{"formula": "trigonal Zn2SiO4", "sg": "P-3m1", "xc": "LDA", "mean atomic volume [Å3/atom]": 10.3, "experiment": "Zn2SiO4 (R-3): volume 12.46 Å³/atom (diffraction)"}
{"formula": "TiWSi", "sg": "Pnma", "xc": "r2SCAN", "mean atomic volume [Å3/atom]": 15.2}